DFT results

According to r²SCAN+SOC, LuSc2S3 (P-3m1) has a ΔEf of -2.13 eV/atom.
According to GGA-PBEsol, NbWGe2Si2 (C2/m) has an atomic volume of 14.6 Å^3/atom.
According to r²SCAN-L, Ga2B2NAs3 (Cm) (remark: doubtful: it includes the strain energy of another functional's geometry) has a ΔEf of 0.08 eV/atom.
At the vdW-DF-C09 level, FeNiP (P-62m) (+3.6% shear deformation between [11-20] and [0001]) shows a total magnetic moment per atom of 0.42 μ_B/atom.
According to MS-PBEl, Y2CuAgC (P4/mmm) has a ΔEf of -0.24 eV/atom.
At the DFT-LDA level, Ba2AuSb (Fm-3m) ((001) biaxial strain, ε = +3%) shows an E_strained − E_unstrained of 13.75 meV per atom and a half-trace of the in-plane stress tensor (compression negative) of 2.305 GPa.
According to HSE, A15 Fe (Pm-3n) has a total magnetic moment per atom of 2.97 μ_B/atom. Experiment gives Fe (α, bcc) a saturation moment per atom of 2.2 μB (low temperature).
According to GGA-PBEsol, L12 Ag3In (+1.12% shear deformation between [001] and [110]) has an average DOS within approximately ±0.2 eV of the Fermi level of 0.295 states/eV per atom, an average Fermi velocity of 12.21 10⁵ m/s, an E_strained − E_unstrained of -0.008 meV per atom and a shear stress of 0.170 GPa.
At the MGGAC level, Zn2HfSiO6 (R3) shows a computed band gap of 4.43 eV.
According to HSE, KSc2NbO6 (R3) has a computed band gap of 5.06 eV.
At the r²SCAN+D3(BJ) level, Bi2S3 (P21/c) shows an atomic volume of 25.4 Å^3/atom. When Bi2S3 (Pnma) is measured, the volume is 25.11 Å³/atom (diffraction).
According to Stillinger-Weber (force field), CdHg2Zn2Se5 (R3m) ((0001) biaxial strain, ε = +1.2%) has an atomic volume of 26.1 Å^3/atom.
According to r²SCAN, Ru4NiPd3Si4 (I-42m) (remark: doubtful) has a ΔEf of -0.33 eV/atom.
According to GGA-PBEsol, Al2Ga2SnSb2Te (C2) has an atomic volume of 29.3 Å^3/atom.
According to GGA-PBEsol, CaFeS2O8 (C2/m) (remark: without LO-TO splitting) has an ω_max(Γ) of 1199 cm⁻¹.
At the GGA-PBEsol level, TaW (Cmme) (remark: without LO-TO splitting) shows an ω_max(Γ) of 202 cm⁻¹.
According to GGA-PBEsol, Al4P2AsSb (Pmm2) has a hole conductivity effective mass (directional harmonic mean) of 0.360 m0, a shear modulus (VRH average) of 38.90 GPa, a Hill-averaged Young's modulus of 99.09 GPa, a Poisson's ratio (Hill) of 0.274 and an empirical-model Hv of 5.874 GPa.
At the r²SCAN level, InB3N2As2 (P3m1) shows a ΔEf of 0.11 eV/atom.
At the HSE level, TlO3Cl (R3m) (remark: doubtful: it relaxed to a cell whose proportions differ from the given one's by over 8%) shows an atomic volume of 18.8 Å^3/atom.
At the DFT-LDA level, RbAgTl2BrCl3 (Pm) (remark: doubtful: it includes the strain energy of another functional's geometry) shows a ΔEf of -1.11 eV/atom.
According to r²SCAN+D3(BJ), laitakarite (Bi4Se2S) (at p = 4.5 GPa) has a lowest zone-center optical phonon frequency (negative if imaginary) of 34.32 cm⁻¹.
According to r²SCAN, Ir2CuGa (Fm-3m) has an atomic volume of 13.3 Å^3/atom.
According to DD-RSH-CAM+SOC, zircon-type lutetium orthovanadate has a computed band gap of 6.08 eV. As measured, it has a band gap of 3.87 eV (luminescence excitation spectra).
According to AM05+U, ilmenite-type nickel titanium oxide (remark: not the ground state) has a total magnetic moment per atom of 0.40 μ_B/atom. In experiments on it, the saturation moment per atom is 0.446 μB (in a saturating field, 1.5 K, pulsed-field magnetisation).